First-principles data

According to GFN1-xTB (tight binding), B₂NAs (space group Cmm2) (remark: doubtful: it relaxed to a cell whose proportions differ from the given one's by over 8%) has a volume of 13.3 Å³/atom.
According to DFT-PBEsol, ordered In₀.₂₅Ga₀.₂₅Al₀.₅Sb (space group Amm2) has a formation energy of -0.09 eV/atom.
At the DFT-PBE level, Cu3Al3N2F6 (space group P-4m2) (at 8 GPa) shows a lattice constant a of 3.870 Å, a lattice constant c of 9.443 Å, a density of 4.855 g/cm³, a mean distance to the nearest neighbour of 1.936 Å, a shortest distance from Cu to its first shell of neighbours of 2.098 Å and a longest distance from Cu to its first shell of neighbours of 2.186 Å.
At the PET-MAD-S 1.6 (machine-learned potential) level, HfTaNb₂N₄ (space group P3m1) shows an elastic constant C44 of 191.3 GPa, a Poisson's ratio (Hill average) of 0.183, a longitudinal speed of sound in a polycrystal of 6.881 km/s, a transverse speed of sound in a polycrystal of 4.285 km/s and an elastic Debye temperature of 630.5 K.
According to DFT-PBEsol, ferroelectric LiTaO3 (space group R3c) (-1.2% biaxial strain in the (11-20) plane) has a strain normal to the (11-20) plane of 0.707 %.
At the PET-MAD-S 1.6+D3(BJ) (machine-learned potential) level, CaZnPI (space group R3m) (remark: doubtful: it relaxed to a cell whose proportions differ from the given one's by over 8%) shows a formation energy of -1.17 eV/atom.
According to DFT-PBEsol, ordered ScIn₀.₅Al₀.₅O₃ (space group R3) has an elastic constant C13 of 119.7 GPa, an elastic constant C33 of 266.4 GPa, an elastic constant C44 of 80.63 GPa, a Poisson's ratio (Hill average) of 0.312, a longitudinal speed of sound in a polycrystal of 7.781 km/s and a transverse speed of sound in a polycrystal of 4.069 km/s.
According to DFT (r2SCAN), Li₂WO₃ (space group C2/c) (on the lattice of Li2CrO3) has a calculated band gap of 0.00 eV.
According to MACE-MPA-0 (machine-learned potential), HgSiNSb (space group P3m1) has a volume of 21.9 Å³/atom.
According to DFT (LDA), PbZnSe₂ (space group P3m1) (at 2 GPa) has a volume of 26.6 Å³/atom.
According to MACE-MPA-0 (machine-learned potential), Ba2Ti2Se3Te3 (space group P-6m2) has a lowest optical phonon at the zone centre (negative if imaginary) of -35.17 cm⁻¹.
Experimentally, unstrained SrHfO3 (cubic perovskite, Pm-3m) has a band gap of 6.1 eV. At the HSE06@PBE level, SrHfO3 (space group Imma) (+1.5% biaxial strain in the (001) plane) shows a calculated band gap of 5.71 eV.
According to HSEsol, Pb₂SnTiO₆ (space group P4mm) (-1% biaxial strain in the (001) plane) has a calculated band gap of 3.39 eV.
At the LAK level, spinel cadmium chromium sulfide (space group Fd3̄m) (spins alternating (001) planes) (remark: doubtful: it includes the strain energy of another functional's geometry) shows an energy relative to the ferromagnetic start of 54.26 meV per Cr atom.
In the lab, TaC (Fm-3m) shows a formation enthalpy of -144.1 kJ/mol (298 K). According to DFT (LDA), WC-type tantalum monocarbide (space group P6̄m2) has a formation energy of -0.25 eV/atom.
As measured, InSb (F-43m) has a volume of 33.85 Å³/atom (diffraction). At the MACE-MPA-0 (machine-learned potential) level, wurtzite InSb (space group P63mc) shows a volume of 36.1 Å³/atom.
According to DFT (LDA), rock-salt barium monoxide (space group Fm3̄m) has a volume of 20.3 Å³/atom.
At the DFT-PBE level, WSiC₂ (space group P6₃mc) (-1.2% biaxial strain in the (10-10) plane) shows a volume of 11.6 Å³/atom.
At the DFT-PBEsol level, ordered Zn₀.₅Cd₀.₅Sc₂Se₄ (space group C2) (on the lattice of ZnCdIn4Se8) shows an electron effective mass of 1.29 m_e.
At the DFT-PBE level, ordered NiGe₀.₂₅Si₀.₇₅ (space group R3) (-3% biaxial strain in the (10-10) plane) shows a volume of 11.7 Å³/atom.
At the DFT (LDA) level, Cu2InGaO4 (space group P-3m1) (+3.38% shear strain between [1-100] and [0001]) shows an energy relative to the unstrained cell of 0.767 meV/atom and a shear stress of 0.594 GPa.
At the PET-MAD-S 1.6 (machine-learned potential) level, α-Ti (space group P63/mmc) shows a lowest optical phonon at the zone centre (negative if imaginary) of 121.0 cm⁻¹.
According to DFT-PBEsol, KLaHfO₄ (space group P4/nmm) has a formation energy of -3.13 eV/atom.
According to DFT (LDA), ordered Sb₂Se₀.₅Te₂.₅ (space group Cm) (remark: doubtful: it includes the strain energy of another functional's geometry) has a formation energy of -0.07 eV/atom.